| Formula | Space group | Case | Theory | Remark | Result | measured |
|---|---|---|---|---|---|---|
| KPO2F2 | Pnma | Si substitutional on P (Si_P), 1 in 4 | DFT (r2SCAN) | - | energy of substitution 0.9 eV | - |
| ordered Sn0.25Ge0.75 | R-3 | (11-20) face, 10.3 Å film | BLYP | - | density of states N(E) averaged over approximately EF ± 0.2 eV 0.357 states/eV per atom | - |
| YRhAu2 | I-4m2 | - | DFT (r2SCAN) | - | lattice parameter along the a axis 4.203 Å; unit-cell edge length c 8.307 Å; crystallographic density Dx 13.26 g/cm^3; ⟨dNN⟩ 2.954 Å; shortest nearest-neighbor distance 2.954 Å | - |
| ordered Ga0.75Al0.25N | R3m | neutral Ga vacancy (V_Ga) (site 3 of 3), 32-atom cell | hybrid DFT (HSE06) | - | computed widest DOS gap near the Fermi level EF 1.121 eV; computed ε(lowest unoccupied) − ε(highest occupied) 1.121 eV; total spin magnetic moment of the cell 3 μB; maximum local spin moment 0.679 μB | Ga0.75Al0.25N (alloy, P63mc): band gap 3.95 eV (film, 106 nm, 300 K, spectroscopic ellipsometry) |
| La2Ni2Sn | P4/mbm | - | hybrid DFT (HSE06) | - | density of states N(E) averaged over approximately EF ± 0.4 eV 0.471 states/eV per atom | - |
| Y4SiAs2Se | I-4m2 | - | DFT (PBEsol) | - | density of states N(E) averaged over approximately EF ± 0.2 eV 0.169 states/eV per atom; G_Hill 51.20 GPa; E_Hill 126.8 GPa; C11 197.6 GPa; C12 22.39 GPa; C13 22.23 GPa | - |
| ordered HgS0.2Se0.2Te0.6 | Cm | As substitutional on Te (As_Te) (site 3 of 3), 1 in 9 | DFT (r2SCAN) | doubtful: it includes the strain energy of another functional's geometry | energy of substitution 0.9 eV | - |
| Ti3Cu2Al4 | C2/m | (001) face, 13.5 Å film | DFT (r2SCAN) | - | work function 4.2 eV | - |
| TaPt2S2Se4 | Cm | neutral Pt vacancy (V_Pt) (next to 1 S and 5 Se), 27-atom cell | r2SCAN+D3(BJ) | - | density of states N(E) averaged over approximately EF ± 0.4 eV 0.288 states/eV per atom | - |
| PtPdAgGa | P4mm | - | DFT (r2SCAN) | - | heat of formation -0.4 eV/atom | - |
| Ca5Au4Ge | P4/mmm | - | r2SCAN+SOC | - | density of states N(E) averaged over approximately EF ± 0.2 eV 0.549 states/eV per atom | - |
| ordered Mg0.75Cd0.125Zn0.125O | Cmmm | - | TASK | - | computed widest DOS gap near the Fermi level EF 3.464 eV; computed ε(lowest unoccupied) − ε(highest occupied) 3.464 eV | - |